Simulation summary

Calculations on Sc2TaNbN4 (P-6m2) with DFT (PBE) yield an average volume per atom of 10.9 Å³/atom.

Calculations on ordered AlAs0.5P0.5 (P-4m2, tetragonal) with MACE-MPA-0 (machine-learned potential) yield an average volume per atom of 21.9 Å³/atom.

Experimentally, AgZn (Pm-3m) has a volume of 15.72 Å³/atom (diffraction). Calculations on β′-AgZn (Pm-3m, cubic) with DFT (PBEsol) yield an average volume per atom of 15.2 Å³/atom.

Calculations on Cd7Ag (Fm-3m, cubic) with DFT (PBEsol) yield an average volume per atom of 20.1 Å³/atom.

With DFT (PBEsol), we obtain for ordered Sn0.25Ge0.75 (P3m1, trigonal) an average volume per atom of 25.7 Å³/atom.

Experiment gives AgCl (Fm-3m) a volume of 21.33 Å³/atom (diffraction). With PET-OMAD-S (machine-learned potential), we obtain for B1 AgCl an average volume per atom of 20.2 Å³/atom.

With DFT (PBEsol), we obtain for ZrMoN2 (P-6m2) an average volume per atom of 10.7 Å³/atom.

In the lab, SiO2 (Cc) shows a volume of 14.74 Å³/atom (diffraction). Calculations on SiO2 (Cc, monoclinic) with DFT (PBE) yield an average volume per atom of 15.8 Å³/atom.

In experiments on MgSiO3 (Pbca), the volume is 10.39 Å³/atom (diffraction). With DFT (PBE), we obtain for MgSiO3 (C2/m) an average volume per atom of 10.3 Å³/atom.

Calculations on Co2NiSi6 (Immm, orthorhombic) with PET-OMAD-S (machine-learned potential) yield an average volume per atom of 12.6 Å³/atom.

Calculations on BeZnO2 (I-42d, tetragonal) with PET-MAD-S 1.6 (machine-learned potential) yield an average volume per atom of 9.0 Å³/atom.

With DFT (PBEsol), we obtain for Ni2AgSn (Fm-3m, cubic) an average volume per atom of 14.1 Å³/atom.

Calculations on CdCuGe (Ima2, orthorhombic) with PET-MAD-S 1.6 (machine-learned potential) yield an average volume per atom of 16.8 Å³/atom.

With DFT (PBE), we obtain for HfZr7C8 (C2/m) an average volume per atom of 13.0 Å³/atom.

Calculations on Co2Ni3Cu (Cm, monoclinic) with EAM (force field) yield an average volume per atom of 11.2 Å³/atom.

With PBE+D3(BJ), we obtain for ZnI2O6 (P3, trigonal) an average volume per atom of 14.3 Å³/atom.

When Ga (Cmce) is measured, the volume is 19.47 Å³/atom (diffraction). Calculations on Ga (Cmce) with DFT (LDA) yield an average volume per atom of 18.7 Å³/atom.

With revPBE, we obtain for Ta2NbVO10 (Pm, monoclinic) an average volume per atom of 12.8 Å³/atom.

With DFT (PBE), we obtain for HfNbAlC (P-3m1, trigonal) an average volume per atom of 15.7 Å³/atom.

With DFT (PBE), we obtain for InGa2AlSb4 (Cm, monoclinic) an average volume per atom of 31.6 Å³/atom.

With DFT (PBE), we obtain for Ga10PN5As4 (Pm, monoclinic) an average volume per atom of 17.1 Å³/atom.

In the lab, PtSi (Pnma) shows a volume of 14.79 Å³/atom (diffraction). With PET-OMat-S (machine-learned potential), we obtain for orthorhombic PtSi (Pnma, orthorhombic) an average volume per atom of 15.3 Å³/atom.

Calculations on InGaSSe (R3m, rhombohedral) with PET-OMAD-S+D3(BJ) (machine-learned potential) yield an average volume per atom of 23.7 Å³/atom.

Calculations on LuPtSn (P-62m, hexagonal) with PET-OMAD-S (machine-learned potential) yield an average volume per atom of 20.4 Å³/atom.